DFT results

| Formula | Space group | System | expt. | Functional | Remark | Result |
|---|---|---|---|---|---|---|
| hexagonal dilithium peroxide | - | +0.8% isotropic strain within the (10-10) plane | unstrained LiO (P63/mmc): volume = 8.37 Å³/atom (diffraction) | r²SCAN | - | average volume per atom 8.0 Å³ per atom |
| Ca4SeS5 | Cm, No. 8 | in the unit cell of Ba4SeS5 | - | HSE06+BSE | doubtful: a control may not isolate what it is meant to, or may not be quite as described | exciton binding energy (lowest direct state) 0.521 eV; EX (lowest bright state) 2.317 eV |